MnGeO$_3$ in No. 161 / RPBE / highest spin moment of any atom: 4.414 μ_B [expt.: MnGeO3 (orthopyroxene (enstatite type), Pbca): ordered moment 4.27 μB (for Mn, 1.1 K, second Mn sublattice, neutron diffraction)]
AlScN$_2$ in No. 166 / rSCAN / effective mass of electrons: 0.38 m_0
MoTaS$_4$ in No. 187 / LDA+SOC / density of states within about 0.2 eV of the Fermi energy: 0.378 states/eV per atom
WTiN$_2$ in No. 187, P-6m2 order with 8% unlike pairs / LDA / density of states within about 0.4 eV of the Fermi energy: 0.550 states/eV per atom
Rb$_2$Te in No. 225, on the lattice of Rb2Se / PBEsol (remark: without LO-TO splitting) / highest optical phonon frequency at Γ: 115 cm-1
PbSe, isolated sheet / PBEsol / lowest zone-center optical phonon frequency (negative if imaginary): 34.94 cm-1
monoclinic Ni$_3$Se$_4$, +1.5% biaxial strain in the (010) plane / PBE / mean atomic volume: 17.1 Å³ per atom [expt.: unstrained Ni3Se4 (C2/m): volume 16.79 Å³/atom (diffraction)]
WP in No. 187, at 10 GPa / MACE-MPA-0 (machine-learned potential) / mean atomic volume: 14.0 Å³ per atom [expt.: WP (Pnma) at ambient pressure: volume 14.39 Å³/atom (diffraction)]
B$_2$NP in No. 160 / PBEsol (remark: doubtful: the gap is so narrow that the bands may be crossed or inverted) / theoretical smallest valence-to-conduction band gap at the same k-point: 1.349 eV
ZnMgGe$_2$O$_6$ in No. 146, +3% biaxial strain in the (0001) plane / SevenNet-0 (machine-learned potential) / E$_{strained}$ − E$_{unstrained}$: 21.89 meV/atom / average of the two in-plane principal stresses (tension taken as positive): 11.07 GPa
rocksalt NbC in No. 225, at 1.5 GPa / BLYP / mean atomic volume: 11.6 Å³ per atom [expt.: NbC (Fm-3m) at ambient pressure: volume 11.16 Å³/atom (diffraction)]
LiC in Immm, +3% biaxial strain in the (010) plane / PBEsol+D3(BJ) / effective mass of electrons: 0.57 m_0
Fe$_2$WB$_3$ in No. 12 / PBE / density of states within about 0.4 eV of the Fermi energy: 0.659 states/eV per atom / spin polarisation in the vicinity of the Fermi level: -23.90 % / highest spin moment of any atom: 1.514 μ_B / energy relative to the Amm2 ordering: 15.10 meV/atom
Sn$_2$Au$_2$CuAg in No. 71, +2% biaxial strain in the (010) plane / PBE / length of lattice vector a: 4.108 Å / b-axis length: 4.161 Å / c-axis lattice parameter: 14.12 Å / crystallographic density D$_x$: 11.04 g/cm^3 / average nearest-neighbor distance: 2.815 Å / shortest Sn–neighbor distance in the first coordination shell: 2.826 Å
Ru$_2$P in No. 225 / PET-OMat-S (machine-learned potential) / aggregate compressional wave velocity V$_P$: 5.801 km s⁻¹ / S-wave velocity of the polycrystalline material: 2.466 km s⁻¹ / elastic-constant Debye temperature T$_D$: 342.8 K
Pd in No. 225 / r²SCAN / density of states within about 0.2 eV of the Fermi energy: 2.062 states/eV per atom / average electron speed at the Fermi level: 2.889 10⁵ m/s